PBE run on rhombohedral germanium monotelluride, +1.6% biaxial strain parallel to (112̄0) finished: cell volume per atom = 28.9 A^3/atom [experimental value: unstrained GeTe (Fm-3m): volume 27.16 Å³/atom (diffraction)]
Stillinger-Weber (force field) run on Zn₂SSe in P4̄m2, #115, (110) in-plane biaxial strain of +2.4%, no out-of-plane cell relaxation (remark: without LO-TO splitting) finished: maximum zone-center phonon frequency (no LO-TO splitting) = 422 cm^-1